Computed values

At the r2SCAN level, MnFeAl(001) surface (space group P4/mmm, tetragonal) shows an E_surf of 1.69 J/m².
At the r2SCAN level, eta-Nb3Fe3N shows a formation enthalpy of -0.48 eV/atom.
At the r2SCAN level, the (103) surface of La2Fe3RhGe4 (space group P-4m2) shows an E_surf of 1.09 J/m².
At the r2SCAN level, Co2HfIn (space group Fm-3m, cubic) shows a calculated electronic band gap of 0.00 eV.
At the HSE06 level, orthorhombic perovskite GdRuO3 shows a cell volume per atom of 11.7 Å³/atom.
At the spin-polarised G0W0 from HSE06 (with r2SCAN+U's spin-orbit coupling added) level, CuCdO2 (space group P2/c, monoclinic) (start: HSE06) shows a HSE06+G0W0 band gap with spin-orbit coupling of 1.34 eV, a conduction band edge spin splitting (HSE06+G0W0 with SOC) of 0.04 eV and an offset of the lowest unoccupied d level above the conduction band edge from HSE06-based G₀W₀ including spin-orbit coupling of 2.07 eV.
According to r2SCAN, Cs5CuGe2S8(100) surface (space group Immm, orthorhombic) has an ionisation energy of 3.72 eV.
At the r2SCAN+rVV10 level, Cu2TlAs (space group I-42d) shows a formation enthalpy of 0.19 eV/atom.
According to r2SCAN, Ti2FeCo2Sb3 (space group Cm, monoclinic) has a cell volume per atom of 17.9 Å³/atom.
In the lab, BN (F-43m) shows a bulk modulus of 400 GPa (zinc blende, Brillouin scattering). According to r2SCAN, boron nitride (space group F-43m, cubic) has a bulk modulus K of 392 GPa.
At the r2SCAN level, Mn2TiGa (space group Fm-3m) shows a shear elastic modulus of 57 GPa and an elastic modulus (E) of 141 GPa.
According to r2SCAN+U, Cu2NiF8 (space group P2/c, monoclinic) has a bulk modulus K of 87 GPa.
Experimentally, MgAl2O4 (Fd-3m) has an electronic permittivity of 2.77 (300 K, infrared reflectance). According to r2SCAN, MgAl2O4 (space group Cmcm) has a clamped-ion permittivity ε∞ computed with the r2SCAN functional of 3.09.
At the r2SCAN+U level, Sr2MoO4 (space group Pccn, orthorhombic) shows a total magnetic moment per atom of 0.00 Bohr magnetons per atom.
At the r2SCAN level, thallium bismuth telluride (space group R-3m, rhombohedral) shows a calculated direct gap Eg^dir of 0.66 eV.
At the r2SCAN+rVV10 level, Y4TiF16 (space group P-1, triclinic) shows a volumetric mass density of 4.16 g/cm^3 and an atomisation energy per atom of 6.03 eV/atom.
According to r2SCAN, Y4B3 (space group P2_1/c, monoclinic) has a total magnetic moment per atom of 0.00 Bohr magnetons per atom.
At the harmonic phonons (r2SCAN, with PBEsol+U's Born charges) level, Ca4AgO5 (space group C2/m, monoclinic) shows a softest optical mode frequency at the Γ point (r2SCAN, negative for an unstable mode) of 81 cm⁻¹, a r2SCAN wavenumber of the highest optical mode at Γ excluding the non-analytical term of 539 cm⁻¹, a softest cell-doubling zone-boundary phonon in r2SCAN (imaginary frequencies given as negative) of 37 cm⁻¹, a max. imag. phonon freq. (r2SCAN, listed as negative, 0 if none) of 0 cm⁻¹, a maximum phonon energy ħω_max (r²SCAN) of 558 cm⁻¹ and a mean phonon wavenumber at the r²SCAN level of 284 cm⁻¹.
At the r2SCAN+rVV10 level, BaCdInBi2 (space group R-3m, rhombohedral) shows a bulk modulus K of 36 GPa.
At the AFQMC on cohesion (with the RPA's size correction) level, CdGaAsS (space group R3m, rhombohedral) shows an atomisation energy per atom calculated with AFQMC of 3.12 eV/atom and a relative correlation contribution to the cohesive energy of 44 %.
At the r2SCAN+U level, Fe3VO7 (space group R3m) shows a cell volume per atom of 12.4 Å³/atom.
According to r2SCAN, LaCr3Sn (space group P2_1/m, monoclinic) has a formation enthalpy of -0.26 eV/atom.
At the r2SCAN level, AgSbTeO6(011) surface (space group Imma, orthorhombic) (different surface termination) (remark: may be polar) shows an E_surf of 0.95 J/m².
According to r2SCAN+rVV10, the (211) surface of Hf4MnCo3 (space group Im-3m) has an E_surf of 2.66 J/m².